Computed values

| Compound | Symmetry | Case | Functional | Remark | Result | experiment |
|---|---|---|---|---|---|---|
| RbO<sub>3</sub>Br (11-20) surface | No. 160 | 12.3 Å slab | r²SCAN+D3(BJ)-ATM | - | EA 2.3 eV | - |
| TiGeO4 | Cmmm | (010) surface, 12.9 Å film | LDA | - | EA 6.8 eV | - |
| nickel cobalt silicide NiCoSi<sub>4</sub> | No. 166 | - | PBE | - | unit-cell edge length a 3.803 angstrom; unit cell dimension c 18.67 angstrom; density 4.899 g/cc; ⟨d<sub>NN</sub>⟩ 2.311 angstrom; closest atom–atom distance 2.295 angstrom | - |
| LiPtAl2 | Fm-3m | neutral Al-on-Li antisite, 32-atom cell | optB88-vdW | - | electronic density of states near the Fermi level (within about 0.4 eV) 0.209 states/eV per atom | - |
| LaIn3 | - | (111) film, about 8 Å thick | PBE | - | electronic density of states near the Fermi level (within about 0.2 eV) 0.889 states/eV per atom | - |
| ordered Ga<sub>0.25</sub>Al<sub>0.75</sub>N | No. 156 | neutral gallium antisite on the aluminum site (Ga<sub>Al</sub>) (site 1 of 3), 32-atom cell, chemical potentials of the pure elements | PBEsol | - | defect formation enthalpy ΔH<sub>f</sub> 1.8 eV | - |
| zinc-blende CdS | F-43m | (110) surface, 16.8 Å film | PBE | - | ⟨d<sub>NN</sub>⟩ 2.534 angstrom; geometric slab thickness excluding atomic radii 15.01 angstrom; closest atom–atom distance 2.486 angstrom | - |
| ordered Sn<sub>0.5</sub>Ge<sub>0.25</sub>Si<sub>0.25</sub> (11-20) surface | No. 160 | 4.3 Å slab, dangling bonds saturated with H | PBEsol | - | surface formation energy with respect to the bulk and H<sub>2</sub> molecules 0.351 J/m2 | - |
| rock salt sodium chloride | No. 225 | - | PBEsol | - | one-third of the trace of the high-frequency dielectric tensor 2.568; directionally averaged long-wavelength refractive index 1.603; linear birefringence (e-ray index minus o-ray index) 0.000 | electronic permittivity = 2.25 (cubic), refractive index = 1.5 (visible) |
| ordered Sn<sub>0.25</sub>Si<sub>0.75</sub> (1 0 0) surface | No. 10 | 5.7 Å slab, dangling bonds saturated with H | r2SCAN | - | surface formation energy with respect to the bulk and H<sub>2</sub> molecules 0.222 J/m2 | - |
| rhombohedral GeSe | R3m | sheet, 2 layers | optB88-vdW | - | calculated direct band gap 1.530 eV | GeSe (Pnma): smallest direct gap = 1.52 eV (nanostructure, 4 layers, diffuse reflectance) |
| InTe | R3m | sheet, 3 layers | SevenNet-l3i5+D3(BJ) (machine-learned potential) | - | cleavage energy 0.3 J/m2 | - |
| Na-Li-Zn-Ga compound Na<sub>3</sub>Li<sub>3</sub>ZnGa<sub>2</sub> | No. 8 | - | RPBE | doubtful: it includes the strain energy of another functional's geometry | energy relative to the composition-weighted average of Na<sub>6</sub>ZnGa<sub>2</sub> and Li<sub>6</sub>ZnGa<sub>2</sub> in their C2/m forms 49.63 meV atom⁻¹ | - |
| Pt-Pd compound Pt<sub>5</sub>Pd<sub>3</sub> | No. 10 | substitutional indium impurity at the palladium site (In<sub>Pd</sub>) (next to 6 Pd and 6 Pt), 16.7% In substitution | TPSS | doubtful | electronic density of states near the Fermi level (within about 0.4 eV) 1.201 states/eV per atom | - |
| Ga<sub>5</sub>P<sub>2</sub>As<sub>2</sub>Sb (0 1 0) surface | No. 8 | 4.0 Å slab | PBEsol | - | ionisation energy 5.2 eV | - |
| ordered Si<sub>1.5</sub>Ge<sub>1.5</sub>N<sub>4</sub> | No. 6 | neutral vacancy on the silicon sublattice (V<sub>Si</sub>) (site 1 of 3), 28-atom host supercell | PBEsol+D3(BJ) | - | total spin moment per cell 4 Bohr magnetons; largest on-site spin moment 0.677 Bohr magnetons | - |
| ordered Sn<sub>0.25</sub>Si<sub>0.5</sub>Ge<sub>0.25</sub> | No. 156 | - | PBEsol | - | mean atomic volume 24 Å^3/atom | - |
| Cu-Sn compound CuSn<sub>4</sub> | No. 68 | (1 1 0) facet, 8.5 Å slab | PBEsol | doubtful: it includes the strain energy of another functional's geometry | γ<sub>surf</sub> 0.6 J/m2 | - |
| Ru-Ir compound RuIr | No. 187 | - | PBEsol | - | unit-cell edge length a 2.707 angstrom; unit cell dimension c 4.319 angstrom; density 17.77 g/cc; ⟨d<sub>NN</sub>⟩ 2.666 angstrom; closest atom–atom distance 2.666 angstrom | - |
| W3Te5S | Cm | - | rev-vdW-DF2 | - | hole effective mass m<sub>h</sub>* harmonically averaged over directions 1.341 m_e; energy relative to the composition-weighted average of WS<sub>2</sub> and WTe<sub>2</sub> in their R3m forms 15.63 meV atom⁻¹ | - |
| ReW2MoTe8 | Pm | - | PET-OMat-S (machine-learned potential) | doubtful: it includes the strain energy of another functional's geometry | energy relative to the composition-weighted average of W<sub>3</sub>MoTe<sub>8</sub> and Re<sub>3</sub>MoTe<sub>8</sub> in their Pm forms -7.154 meV atom⁻¹ | - |
| ordered Mg<sub>0.6</sub>Zn<sub>0.4</sub>O | - | (100) slab, around 13 Å thick, {211} surface in the parent cubic setting, substitutional Sn on the outermost Zn sites | PBEsol | - | EA 4.3 eV | - |
| AuCuSn2 | P-3m1 | (11-20) surface, 8.6 Å film | PBE | - | electron work function 4.4 eV | - |
| gold copper iodide AuCu<sub>2</sub>I<sub>3</sub> | No. 156 | - | HSE03 | - | calculated widest band gap in the vicinity of the Fermi level 1.573 eV; calculated HOMO-LUMO gap 1.573 eV | - |
| ordered W<sub>0.5</sub>Mo<sub>0.5</sub>Si<sub>2</sub> | - | (100) slab, thickness ≈ 8 Å, indexed as {001} in the underlying tetragonal cell, As substituted for the outermost Si | WC | - | electronic density of states near the Fermi level (within about 0.2 eV) 0.742 states/eV per atom | - |
| Ag-Cu-Al compound AgCuAl<sub>2</sub> | No. 99 | (1 1 0) facet, 7.9 Å slab | PBEsol | - | ⟨d<sub>NN</sub>⟩ 2.616 angstrom; geometric slab thickness excluding atomic radii 6.228 angstrom; closest atom–atom distance 2.434 angstrom | - |
| B1 rubidium fluoride (0 0 1) surface | - | 11.5 Å slab | PBE+D3(BJ) | - | EA 0.8 eV | - |
| Au2Cu | P-3m1 | Zn substituting for Cu, 1 in 9 | PBE | - | substitutional energy -0.5 eV | - |
| AlB<sub>2</sub>P<sub>2</sub>Sb (11-20) surface | No. 156 | 7.2 Å slab | SevenNet-0 (machine-learned potential) | - | γ<sub>surf</sub> 0.5 J/m2 | - |
| PtSeTe | P3m1 | S substituting for Se, 1 in 9 | PBE | - | substitutional energy 0.2 eV | - |
| NiAs-type ScTe | P63/mmc | - | PBE | - | calculated electronic band gap 0.0 eV | - |
| Heusler MnCo2Sb | Fm-3m | (110) surface, 4.2 Å film | r²SCAN+rVV10 | - | electronic density of states near the Fermi level (within about 0.2 eV) 0.777 states/eV per atom; spin polarisation near the Fermi level -53.71 %; largest on-site spin moment 3.761 Bohr magnetons | - |